| compound | symmetry | system | theory | remark | result | expt. |
|---|---|---|---|---|---|---|
| GaAlN<sub>2</sub> | R3m | - | PBE | - | a-axis lattice constant 3.164 Å; c 15.50 Å; D<sub>calc</sub> 4.622 g/cc; average nearest-neighbor distance 1.918 Å | - |
| B<sub>12</sub>GeC<sub>2</sub> | Cm | - | HSE06@PBE | - | computed direct band gap 3.306 eV | - |
| Li<sub>2</sub>TaNbO<sub>6</sub> | R3 | - | LDA | - | atomic volume 10 A^3/atom | - |
| La2Co2O3Se2 | I4/mmm | spins ferromagnetic | PBE | - | atomic volume 17 A^3/atom | La2Co2O3Se2 (I4/mmm): volume 16.73 Å³/atom (10 K, diffraction) |
| TiGeSi<sub>2</sub>N<sub>4</sub>O<sub>2</sub> | P1 | +2.4% uniaxial deformation along [010], cell otherwise fixed | PBEsol | doubtful | strain energy 4.784 meV/atom | - |
| SnSe | - | sheet, strained +2.25% along both in-plane axes | LDA | - | CBM depth below vacuum 3.9 eV | - |
| TaVN<sub>2</sub> | Pmm2 | - | PET-OMAD-S (machine-learned potential) | - | atomic volume 10 A^3/atom | - |
| K2SbNbO6 | P4/mmm | - | GLLB-SC | - | computed direct band gap 3.116 eV | - |
| PdNi<sub>3</sub> | Cmmm | +0.5% uniaxial deformation along [001] | PW91 | - | net magnetic moment μ 0.6 μB per atom | unstrained Ni0.75Pd0.25 (alloy, Fm-3m): saturation moment per atom 0.59 μB |
| Ga2Al4PAs5 | P3m1 | - | MACE-MPA-0 (machine-learned potential) | - | bulk elastic modulus 79 GPa | - |
| NiO | - | sheet | HSE06 | - | computed bandgap energy 0.0 eV | - |
| willemite-II Si<sub>3</sub>N<sub>4</sub> | - | -4.5% biaxial (110) strain at constant perpendicular cell length | PBEsol | - | lowest zone-center optical phonon frequency (negative if imaginary) 252.5 cm⁻¹; mean electronic dielectric constant ε<sub>∞</sub> 4.647; isotropically averaged refractive index n(λ → ∞) 2.156 | unstrained Si3N4 (amorphous): refractive index 2.06 (at 436 nm); unstrained Si3N4 (phase not stated): electronic permittivity 4 |